{"formula": "As7 Ga2 In6 P1", "sg": "Pm, no. 6", "case": "Ge_As (site 2 of 7), 1 in every 14 substituted", "xc": "DFT-r2SCAN", "length of lattice vector a [Å]": 5.961, "lattice constant b [Å]": 4.208, "lattice constant c [Å]": 17.00, "average nearest-neighbor distance at the 4-coordinate dopant site [Å]": 2.603, "volumetric strain based on volume per atom [%]": 0.069}
{"formula": "ZnIn2Te4", "sg": "I-4", "xc": "DFT-r2SCAN", "length of lattice vector a [Å]": 6.202, "lattice constant c [Å]": 12.49, "mass density [g/cm^3]": 5.566, "avg. NN distance rNN [Å]": 2.712, "mean In–neighbor distance (4 nearest neighbors) [Å]": 2.819, "experimental value": "a = 6.12 Å (x-ray diffraction), density 5.83 g/cm³ (defect chalcopyrite)"}
{"formula": "Al2 B3 N5", "sg": "C2, no. 5", "xc": "DFT-PBEsol", "length of lattice vector a [Å]": 8.593, "lattice constant b [Å]": 3.960, "lattice constant c [Å]": 6.078, "mass density [g/cm^3]": 3.445, "avg. NN distance rNN [Å]": 1.641, "conventional-cell β [degrees]": 133.2}
{"formula": "BaAg2HfO4", "sg": "C2/m", "xc": "DFT-PBEsol", "length of lattice vector a [Å]": 12.49, "lattice constant b [Å]": 3.395, "lattice constant c [Å]": 6.712, "mass density [g/cm^3]": 7.030, "avg. NN distance rNN [Å]": 2.101, "mean Hf–neighbor distance (6 nearest neighbors) [Å]": 2.111}
{"formula": "HfSiC2", "sg": "P3m1", "xc": "DFT-r2SCAN", "length of lattice vector a [Å]": 3.365, "lattice constant c [Å]": 5.339, "mass density [g/cm^3]": 7.314, "avg. NN distance rNN [Å]": 1.946, "shortest interatomic distance [Å]": 1.848}
{"formula": "LaPt5", "sg": "P6/mmm", "xc": "DFT-r2SCAN", "length of lattice vector a [Å]": 5.421, "lattice constant c [Å]": 4.406, "experimental value": "a = 5.39, c = 4.38 Å (quoted from Pearson's handbooks)"}
{"formula": "Ge3 N8 Si3", "sg": "Pm, no. 6", "xc": "DFT-PBEsol", "length of lattice vector a [Å]": 7.813, "lattice constant b [Å]": 2.994, "lattice constant c [Å]": 7.844, "mass density [g/cm^3]": 4.316, "avg. NN distance rNN [Å]": 1.762, "conventional-cell β [degrees]": 119.7}
{"formula": "epsilon-Fe2N-type ditungsten carbide", "case": "N_C (site 2 of 2), 1 in every 9 substituted", "xc": "DFT-PBE", "length of lattice vector a [Å]": 5.244, "lattice constant c [Å]": 4.781, "average nearest-neighbor distance at the 6-coordinate dopant site [Å]": 2.136, "volumetric strain based on volume per atom [%]": -0.095}
{"formula": "B2 S2 Te1", "sg": "I4₁md, no. 109", "case": "As_S, 1 in every 12 substituted", "xc": "DFT-PBE", "length of lattice vector a [Å]": 6.263, "lattice constant c [Å]": 8.821, "average nearest-neighbor distance at the 3-coordinate dopant site [Å]": 2.114, "volumetric strain based on volume per atom [%]": 1.326}
{"formula": "Cr1 Hf1 N3 Nb1", "sg": "P3m1, no. 156", "xc": "DFT-PBE", "length of lattice vector a [Å]": 3.168, "lattice constant c [Å]": 7.323, "mass density [g/cm^3]": 9.534, "avg. NN distance rNN [Å]": 2.105, "shortest interatomic distance [Å]": 1.916}
{"formula": "Hf1 O6 Sn1 Sr2", "sg": "I4/m, no. 87", "case": "Ga_Sn, 1 in every 4 substituted", "xc": "DFT-PBE", "length of lattice vector a [Å]": 5.760, "lattice constant c [Å]": 8.255, "average nearest-neighbor distance at the 6-coordinate dopant site [Å]": 2.037, "volumetric strain based on volume per atom [%]": -0.877}
{"formula": "Al4 As1 P2 Sb1", "sg": "R3m, no. 160", "case": "S_P (site 1 of 2), 1 in every 8 substituted", "xc": "DFT-r2SCAN", "length of lattice vector a [Å]": 4.036, "lattice constant c [Å]": 39.28, "average nearest-neighbor distance at the 4-coordinate dopant site [Å]": 2.482, "volumetric strain based on volume per atom [%]": -0.334}
{"formula": "GeS (germanium monosulfide)", "sg": "R3m, no. 160", "case": "Sb_Ge, with 6.25% antimony", "xc": "DFT-PBEsol", "length of lattice vector a [Å]": 3.759, "lattice constant c [Å]": 9.575, "average nearest-neighbor distance at the 6-coordinate dopant site [Å]": 2.754, "volumetric strain based on volume per atom [%]": 1.684}
{"formula": "MgCdSSe", "sg": "P3m1", "case": "Ag substituting for Cd, 1 in 9", "xc": "DFT-PBEsol", "length of lattice vector a [Å]": 4.163, "lattice constant c [Å]": 6.722, "average nearest-neighbor distance at the 4-coordinate dopant site [Å]": 2.524, "volumetric strain based on volume per atom [%]": -0.485}
{"formula": "gamma-gallium selenide", "sg": "R3m, no. 160", "xc": "rev-vdW-DF2", "length of lattice vector a [Å]": 3.792, "lattice constant c [Å]": 23.99, "mass density [g/cm^3]": 4.959, "avg. NN distance rNN [Å]": 2.469, "average spacing between adjacent layers [Å]": 7.997, "experimental value": "a = 3.74, c = 23.86 Å (hexagonal, c = 23.86 polytype); GaSe (hexagonal, layered): density 5.03 g/cm³"}
{"formula": "Hf3 N5 Ti2", "sg": "R3̄m, no. 166", "case": "C_N (site 2 of 3), with 6.67% carbon", "xc": "DFT-PBE", "length of lattice vector a [Å]": 3.153, "lattice constant c [Å]": 38.17, "average nearest-neighbor distance at the 6-coordinate dopant site [Å]": 2.252, "volumetric strain based on volume per atom [%]": 0.523}
{"formula": "Al2 As1 P1", "sg": "R3m, no. 160", "case": "Ga_Al (next to 4 As), 1 in every 16 substituted", "xc": "DFT-PBE", "length of lattice vector a [Å]": 3.973, "lattice constant c [Å]": 38.91, "average nearest-neighbor distance at the 4-coordinate dopant site [Å]": 2.466, "volumetric strain based on volume per atom [%]": 0.055}
{"formula": "HgZnSe2", "sg": "P3m1", "xc": "DFT-PBE", "length of lattice vector a [Å]": 4.232, "lattice constant c [Å]": 13.99}
{"formula": "T2-MgAl₂C₂", "xc": "DFT-PBEsol", "length of lattice vector a [Å]": 3.375, "lattice constant c [Å]": 5.774, "experimental value": "a = 3.368 Å"}
{"formula": "Mn1 N2 O6", "sg": "Pa3̄, no. 205", "xc": "DFT-PBEsol", "length of lattice vector a [Å]": 7.642, "experimental value": "a = 7.527 Å (diffraction)"}
{"formula": "alpha-copper indium diselenide", "xc": "DFT-PBEsol", "length of lattice vector a [Å]": 5.767, "lattice constant c [Å]": 11.61, "mass density [g/cm^3]": 5.785, "avg. NN distance rNN [Å]": 2.452, "shortest interatomic distance [Å]": 2.396, "experimental value": "a = 5.8, c = 11.5 Å (chalcopyrite), density 5.65 g/cm³ (298 K)"}
{"formula": "Ba3 Ca1", "sg": "P6₃/mmc, no. 194", "xc": "DFT-r2SCAN", "length of lattice vector a [Å]": 8.743, "lattice constant c [Å]": 7.226}
{"formula": "NbVMoO8", "sg": "Cm", "xc": "DFT-r2SCAN", "length of lattice vector a [Å]": 20.01, "lattice constant b [Å]": 3.729, "conventional-cell β [degrees]": 90.59}
{"formula": "Hf4ZrC5", "sg": "R-3m", "case": "W substituting for Hf (site 1 of 2), 25% W", "xc": "DFT-PBE", "length of lattice vector a [Å]": 3.250, "lattice constant c [Å]": 39.85, "average nearest-neighbor distance at the 6-coordinate dopant site [Å]": 2.227, "volumetric strain based on volume per atom [%]": -3.970}